| Compound | Space group | Case | Theory | Remark | Result | lab value |
|---|---|---|---|---|---|---|
| Re10OsC3N2 | P3m1 | - | r²SCAN | - | net magnetic moment 0.00 μB/atom | - |
| Mg10Ni3O16 | C2/m | no spin | HSE | - | formation energy -2.19 eV/atom | - |
| Br2CdCl3Tl3 | #12 | (10-1) surface | r²SCAN+rVV10 | - | surface energy 0.21 J/m2 | - |
| SiTiZr2 | #86 | - | r²SCAN | - | volume 19.5 Å³/atom | - |
| BO3Tl | #15 | - | r²SCAN+rVV10 | - | formation energy -1.69 eV/atom | - |
| Bi13O24Tm3 | #1 | - | r²SCAN | - | volume 17.1 Å³/atom | - |
| Nb2O7Sn2 | #4 | (001) surface | r²SCAN+rVV10 | - | surface energy 0.37 J/m2 | - |
| In4Ga3O9(AsO4) | R-3 | - | r²SCAN+rVV10 | - | formation energy -1.85 eV/atom | - |
| Rb4PbO4 | P-1 | - | r²SCAN | - | depth of the self-trapped hole's level 1.76 eV; hole self-trapping energy 0.67 eV | - |
| Ga4Mg3O9 | #12 | - | a calculation of effective masses (r²SCAN on HSE06's structure, without spin-orbit coupling) | - | density-of-states mass of the electrons 0.32 mₑ; density-of-states mass of the holes 7.25 mₑ; mean hole mass 4.86 mₑ; electrons' least distance to the next band, among the states near their edge 0.49 eV; electron mass in the lightest direction 0.30 mₑ; electron mass in the heaviest direction 0.35 mₑ | - |
| Sc6Hf2N7 | P3m1 | - | r²SCAN | the magnetic order is undecided | largest atomic moment 0.15 μB; magnetisation 0.04 T; size of the spin polarisation at Fermi level 19 % | - |
| CuLiO2 | #11 | - | r²SCAN+U+rVV10 | - | density 4.63 g/cm³; energy above competing phases 29 meV/atom | - |
| V6CN | P-1 | partner: Cu(111) | r²SCAN | - | work of adhesion to Cu(111) by r2SCAN 2.66 J/m²; wetting ratio with Cu(111) by r2SCAN 0.85; energy of the interface with Cu(111) by r2SCAN 1.64 J/m² | - |
| AlSi2C2N | Cmc21 | (010) surface | r²SCAN | - | surface energy 2.33 J/m2 | - |
| TaV4S8 | Cm | - | r²SCAN | - | bulk modulus 46 GPa | - |
| vanadyl arsenate (VO(AsO4)) | #9 | - | r²SCAN+rVV10 | - | volume 12.1 Å³/atom | VO(AsO4) (P21/c): volume = 11.92 Å³/atom (298 K, diffraction) |
| perovskite lanthanum yttrium oxide | - | - | HSE | - | calculated least direct gap 6.33 eV | - |
| Al2Th | #141 | - | r²SCAN | - | density 6.71 g/cm³; energy above competing phases -58 meV/atom; cohesive energy 4.88 eV/atom; states at Fermi level 0.10 per eV per atom | Al2Th (AlB2 type, P6/mmm): density = 6.85 g/cm³ (powder, X-ray density) |
| Al3BC | #194 | - | r²SCAN | - | formation energy -0.03 eV/atom | - |
| O3RaTi | #221 | - | r²SCAN+rVV10 | - | calculated least direct gap 2.06 eV | - |
| N8RbSc4Zr3 | #10 | - | r²SCAN | - | formation energy -1.91 eV/atom | - |
| BeGaN3Si | #9 | (100) surface | r²SCAN | may be polar | surface energy 2.41 J/m2 | - |
| Chevrel-phase Mo3Te4 | - | (01-12) surface | r²SCAN | - | surface energy 0.37 J/m2 | - |
| AuBaCuO4 | #15 | - | HSE | - | net magnetic moment 0.00 μB/atom | - |